| compound | symmetry | system | method | remark | result | expt. |
|---|---|---|---|---|---|---|
| BaSrSn2N4 | I-4, tetragonal | -0.5% uniaxial strain along [110] | vdW-DF-cx | - | atomic volume 18 Å3/atom | - |
| MgAgNiAl | F-43m, cubic | - | DFT-PBEsol | - | K0 112 GPa | - |
| TaNb3Ru6 | Amm2, orthorhombic | - | DFT-r2SCAN | - | atomic volume 16 Å3/atom | - |
| indium phosphate | I-4, tetragonal | - | DFT-PBEsol | - | atomic volume 17 Å3/atom | InPO4 (Cmcm): volume = 11.75 Å³/atom (diffraction) |
| Al5Y | P4/mmm | - | DFT-r2SCAN | - | atomic volume 19 Å3/atom | - |
| NaLaVO4 | P4/nmm, tetragonal | -2.25% uniaxial strain along [001] | DFT-HSE06 | not the ground state | calculated Eg 2.5 eV | - |
| Cd2Zn3STe4 | R3m | - | PET-OMAD-S+D3(BJ) (machine-learned potential) | - | lowest zone-center optical phonon frequency (negative if imaginary) 11.11 cm^-1 | - |
| NaLiPbGeS4 | I-4, tetragonal | - | r²SCAN+rVV10+SOC | - | enthalpy of formation -0.9 eV per atom | - |
| LaNiAuGa | R3m, rhombohedral | - | SevenNet-0 (machine-learned potential) | - | K0 95 GPa | - |
| BaSrPdGa | R3m, rhombohedral | - | DFT-r2SCAN | - | enthalpy of formation -0.6 eV per atom | - |
| Cd3Zn4O7 | R3m | - | HSEsol+SOC | - | calculated Eg 1.2 eV | - |
| Sn3C5 | P-43m, cubic | - | DFT-r2SCAN | - | density of states within about 0.2 eV of the Fermi energy 0.177 states/eV per atom | - |
| LaPt2Al2 | P4/mmm, tetragonal | on the lattice of LaPt2Zn2 | DFT-r2SCAN | - | intrinsic resistivity at 300 K 23 μΩ·cm | - |
| Ba7SrO8 | P-6m2 | - | rigid-ion Morse (force field) | - | Voigt–Reuss–Hill shear modulus 27.33 GPa; Young's modulus (Voigt–Reuss–Hill average) 70.75 GPa; ω_max(Γ) of the simulation cell 473.5 cm^-1; energy relative to the composition-weighted average of BaO and SrO in their P63/mmc forms 8.452 meV/atom; Poisson's ratio (Hill) 0.294; longitudinal sound velocity vl (polycrystalline) 3.960 km s⁻¹ | - |
| TiVB4 | P6/mmm | 1 + 1 superlattice | DFT-PBEsol | - | (ρλ)_c 10.25 10⁻¹⁶ Ω m² | - |
| CdHOBr | P63mc, hexagonal | +4.5% biaxial strain in the (0001) plane | DFT-PBEsol | - | atomic volume 16 Å3/atom | - |